## PbHgSeTe (P3m1)
WC results
volume per atom: 36.9 Å^3/atom

## TlInS3 (R3m), +1% biaxial strain in the (0001) plane
PBE+D3(BJ) results
volume per atom: 22.7 Å^3/atom

## NiPtAgAl (F$\bar{4}$3m)
revPBE results
volume per atom: 14.9 Å^3/atom

## Fe$_{2}$CoNi (Pmmm)
MACE-MPA-0 (machine-learned potential) results
volume per atom: 11.5 Å^3/atom

## SrIBr (P4/nmm), at 0.5 gigapascals
PBE+D3 results
volume per atom: 37.8 Å^3/atom

## GeBiInSe4 (I-4m2)
PBEsol results
volume per atom: 25.3 Å^3/atom

## zinc-blende InP (F-43m)
PBE results
volume per atom: 26.4 Å^3/atom
measured: volume = 25.27 Å³/atom (diffraction)

## TiZnGa$_{2}$ (P4/mmm), uniaxially strained by +1% along [001]
PBE results
volume per atom: 15.4 Å^3/atom

## PtCd$_{3}$Se$_{3}$Te (P4/mmm)
PBEsol results
volume per atom: 21.9 Å^3/atom

## AuZn2 (Fm-3m)
PBEsol results
volume per atom: 17.9 Å^3/atom

## CoNi$_{3}$Cu$_{2}$Sn$_{6}$ (P$\bar{3}$m1)
SevenNet-l3i5 (machine-learned potential) results
volume per atom: 17.8 Å^3/atom

## NiHg (Pm-3m)
LDA results
volume per atom: 14.3 Å^3/atom
measured: NiHg (P4/mmm): volume = 13.98 Å³/atom (diffraction)

## ordered InP$_{0.5}$As$_{0.5}$ (R3m)
rSCAN results
volume per atom: 27.0 Å^3/atom

## InGa$_{5}$Te$_{6}$ (Cm)
PET-MAD-S 1.6+D3(BJ) (machine-learned potential) results
volume per atom: 31.1 Å^3/atom

## Na2AgSn (P63/mmc)
MACE-MPA-0 (machine-learned potential) results
volume per atom: 26.3 Å^3/atom

## TaTi$_{2}$VSi$_{4}$ (Pmmm), -2.4% (001) biaxial strain
PBE results
volume per atom: 14.2 Å^3/atom

## AuNiO$_{2}$ (P6$_{3}$/mmc)
PBEsol results
volume per atom: 11.2 Å^3/atom

## In2AlN3 (P-3m1), at 8 GPa
r2SCAN results
volume per atom: 10.8 Å^3/atom

## TiTa$_{2}$NbO$_{8}$ (Cmmm)
PBEsol results
volume per atom: 11.4 Å^3/atom

## TiSi (Pm-3m), at 1.5 GPa
PBE results
volume per atom: 14.9 Å^3/atom

## InGa$_{2}$N$_{3}$ (P6$_{3}$mc)
GFN1-xTB (tight binding) results
volume per atom: 14.3 Å^3/atom

## Ge6SSe3Te2 (C2/m), at 3 GPa
PET-OMat-S (machine-learned potential) results
volume per atom: 22.6 Å^3/atom

## PbMoO$_{3}$ (Pm$\bar{3}$m), at 20 gigapascals
r2SCAN results
volume per atom: 11.8 Å^3/atom

## ordered Hf$_{0.75}$Zr$_{0.25}$O$_{2}$ (I$\bar{4}$2m)
PBE results
volume per atom: 11.2 Å^3/atom